AlPSnS in P3m1, #156 was studied in rev-vdW-DF2, where its volume equals 24.4 Å³/atom.
LaLuBi2 intermetallic in P4/mmm, #123 was studied in r²SCAN, where its bulk modulus equals 54 GPa.
Within r²SCAN, TaW3Ni2 intermetallic in Cmmm, #65 is found to have an energy of formation of 0.05 eV/atom.
hcp hafnium was studied in revTPSS, where its volume equals 21.7 Å³/atom. When it is measured, the volume is 22.38 Å³/atom (diffraction).
HfCuGa intermetallic in Pnma, #62 (same cell size and shape as HfCuSi) was studied in MS-B86bl, where its density of states within about 0.4 eV of the Fermi level equals 0.544 states/eV per atom.
Within MACE-MPA-0 (machine-learned potential), ruthenium(IV) oxide (RuO2) in C2/m, #12 (+1% (001) biaxial strain, out-of-plane dimension fixed) is found to have an energy relative to the unstrained cell of 2.916 meV/atom and a mean in-plane stress, positive in tension of 3.995 GPa.
Co3N in P6322 (+1.6% biaxial strain in the (10-10) plane, other dimensions held) was studied in r²SCAN, where its net moment equals 0.95 μB/atom.
Within r²SCAN, Pd4B (palladium boride) in R-3m, #166 is found to have a calculated band gap of 0.00 eV.